DFT results

[r2SCAN meta-GGA] Fe12Pt3Pd [I4/mmm, tetragonal], [001] axis strained uniaxially by +2%: magnetization M = 2.28 μB/atom
[HSE06 hybrid DFT] H4MnO2Br2 [C2/m, monoclinic], [010] axis strained uniaxially by +2% (remark: not the ground state): magnetization M = 0.56 μB/atom
[vdW-DF-C09] LaYAl2O6 [R32, rhombohedral] (remark: doubtful: it includes the strain energy of another functional's geometry): heat of formation = -3.74 eV atom⁻¹
[PBE+U] KCr4Ni3O12 [Im-3, cubic]: volume per atom = 10.1 Å3/atom
[DFT (PBE)] Cu2AlGaO4 [P-3m1, trigonal] (remark: without LO-TO splitting): highest-frequency Γ mode without LO–TO splitting = 747 cm-1
[PBE+D3(BJ)-ATM] SnZrO3 [R3m, rhombohedral], +0.5% (0001) biaxial strain: lowest zone-center optical phonon frequency (negative if imaginary) = 134.1 cm-1, average ε_∞ = 5.844, isotropically averaged refractive index n(λ → ∞) = 2.417, linear birefringence (e-ray index minus o-ray index) = -0.115
[r2SCAN meta-GGA] CdPbSeTe [P3m1, trigonal]: volume per atom = 37.7 Å3/atom
[r2SCAN meta-GGA] ZnCd3S2Se2 [P3m1, trigonal]: calculated E_gap = 1.34 eV
[DFT-LDA] Ca2SnZrO6 [Fm-3m]: calculated E_g (direct) = 3.642 eV
[DFT (PBEsol)] BaMnO3 [P63cm], +1% uniaxial strain along [0001], other dimensions held: average nearest-neighbor distance = 2.071 Å, min. Ba–1NN distance = 2.762 Å, maximum first-shell bond length around barium = 2.879 Å
[DFT (PBEsol)] AuZn [Fd-3m, cubic]: electronic DOS in a window of about ±0.2 eV centered on the Fermi energy = 0.244 states/eV per atom, mean magnitude of the group velocity on the Fermi surface = 14.25 10⁵ m/s
[r2SCAN meta-GGA] PtSb [Fm-3m]: volume per atom = 20.8 Å3/atom; vs observed: PtSb (P63/mmc): volume 20.10 Å³/atom (diffraction)